First-principles data

1. Ga5Al3As4Sb4 in No. 8, As_{Sb}^× defect (site 3 of 4), 32-site supercell, all Δμ = 0 relative to the elemental phases: HSE06 (remark: doubtful: it includes the strain energy of another functional's geometry) formation energy -0.62 eV
2. InAl3P3As in No. 6: PBEsol+D3(BJ) mean electron effective mass 0.39 m_e
3. MgPd5Bi in P4/mmm, neutral Mg interstitial, 28-atom cell: r2SCAN largest shift of a host atom 0.176 Å
4. α-vanadia in No. 59, Cu_{V} defect, 1 out of 8: r2SCAN (remark: doubtful: it includes the strain energy of another functional's geometry) substitution energy 10.27 eV
5. AgPS4 in No. 2, Va_{S}^× defect (site 2 of 4), 36 atoms/cell: HISS (remark: doubtful: a hybrid seldom loses a moment, so this one has probably kept a false state from its start) calculated widest gap near the Fermi level 0.733 eV, net spin moment of the cell 0.000 μB, largest spin moment on one atom 0.254 μB
6. Mg2Hg4MnZnTe8 in No. 121: HSE06 density 6.131 g/cm³, mean distance to the nearest neighbour 2.768 Å, lattice constant a 6.481 Å, lattice constant c 25.69 Å, mean distance from Zn to its 4 nearest neighbours 2.682 Å, mean distance from Mn to its 4 nearest neighbours 2.773 Å
7. VWAsP(010) in No. 31, 17.1-Å-thick slab: HSE06 calculated band gap 0.00 eV
8. MgPb3TeS2Se in No. 1: PBEsol density 7.212 g/cm³, mean distance to the nearest neighbour 2.805 Å, lattice constant a 7.307 Å, lattice constant b 8.377 Å, lattice constant c 8.425 Å, mean distance from S to its 6 nearest neighbours 2.947 Å
9. Nb9Pd25Au2 in No. 8, closely spaced impurity pair: r2SCAN shortest distance between the two Au atoms 2.845 Å
10. Ta2WGe3Si3(001) in No. 5, 6.6-Å-thick slab: PBEsol surface energy 2.18 J/m2
11. Fe4Co3PtNi2(110) in No. 99, 6.0-Å-thick slab: PBEsol (remark: doubtful) spin polarisation near the Fermi level -49.92 %
12. GaAl4P4As(010) in No. 8, 7.8-Å-thick slab: WC (remark: doubtful: it includes the strain energy of another functional's geometry) surface energy 0.96 J/m2
13. Be2H3BO5 in P1, neutral H vacancy (site 1 of 3), 33-atom cell: r²SCAN+D3(BJ) mean outward shift of the defect site's first shell of neighbours -0.033 Å, largest shift of a host atom 0.276 Å
14. Ge5Si in No. 10, C_{Si} defect, 1 out of 8: GW (G0W0 from r²SCAN) calculated widest gap near the Fermi level 0.772 eV, calculated gap between filled and empty levels 0.772 eV
15. Ta2W2S7Te in No. 1, Va_{Ta}^× defect (6-fold site), 24 atoms/cell: rVV10 (remark: doubtful: it relaxed to a cell whose proportions differ from the given one's by over 8%) density of states within about 0.4 eV of the Fermi level 0.450 states/eV per atom
16. SrTiO3 in R-3, (10-11) surface, 4.4 Å film: HSE06 ionization energy 5.86 eV; vs expt.: SrTiO3 (cubic perovskite, Pm-3m): ionisation energy = 7.5 eV ((001) face, photoelectron spectroscopy)
17. Ag6InAl in No. 123, Pb_{Ag} defect (next to 8 Ag, 2 Al and 2 In), 1 out of 24: OFR2 density of states within about 0.4 eV of the Fermi level 0.294 states/eV per atom
18. HfTi2Cu4Si4 in No. 44: PET-OMAD-S (machine-learned potential) bulk modulus 145 GPa
19. Fe3Co4Ge2(0001) in No. 164, 14.8-Å-thick slab: PBEsol calculated band gap 0.00 eV
20. Mg4Pt2GaGe(11-20) in No. 187, 10.9-Å-thick slab: PBEsol (remark: doubtful) density of states within about 0.2 eV of the Fermi level 0.399 states/eV per atom
21. TaRhNi4 in No. 216, Va_{Ta}^× defect, 24 atoms/cell: revTPSS density of states within about 0.4 eV of the Fermi level 1.399 states/eV per atom, spin polarisation near the Fermi level -21.95 %, net spin moment of the cell 6.141 μB, largest spin moment on one atom 0.349 μB
22. Ba3SrO8 in No. 71: PBEsol static dielectric constant 18.9
23. Cs5H4Br in C2/m: PBEsol formation energy -0.53 eV/atom
24. Pb4S3Se in No. 2, Va_{Pb}^× defect (next to 4 S and 2 Se), 32-site supercell, all Δμ = 0 relative to the elemental phases: LDA (remark: doubtful: it includes the strain energy of another functional's geometry) formation energy 2.32 eV
25. R-phase BFO, Pt_{Bi} defect, 1 out of 8: PBEsol (remark: doubtful: the moment doesn't fit the electron count, so bands are partly filled on this k-mesh) net spin moment of the cell 0.893 μB, largest spin moment on one atom 3.515 μB
26. brookite (titania), (010) slab, 9.2-Å-thick slab: HSE06 electron affinity 4.92 eV; vs expt.: TiO2 (phase not stated): electron affinity = 4.1 eV (from conduction band minimum versus vacuum)
27. ScZr2PdCu2Al3 in No. 38, In_{Pd} defect, 1 out of 4: HSE06 density of states within about 0.4 eV of the Fermi level 0.456 states/eV per atom
28. Mo6CoAg in No. 200, In_{Ag} defect, 1 out of 4: r2SCAN density of states within about 0.4 eV of the Fermi level 0.810 states/eV per atom, spin polarisation near the Fermi level -13.31 %, largest spin moment on one atom 1.846 μB
29. SrVO3 in P21/m: HSE06 lattice constant a 5.853 Å, lattice constant b 3.986 Å, lattice constant c 6.952 Å, density 4.088 g/cm³, mean distance to the nearest neighbour 1.911 Å, β of the conventional cell 110.8 °
30. TaSn2(0001) in No. 181, 12.3-Å-thick slab: r²SCAN+SOC density of states within about 0.2 eV of the Fermi level 0.711 states/eV per atom
31. Cs2VF4 in No. 139: r2SCAN (remark: not the ground state) calculated band gap 1.94 eV
32. InGa4As5 in No. 8: BEEF-vdW (remark: doubtful: it includes the strain energy of another functional's geometry) formation energy -0.30 eV/atom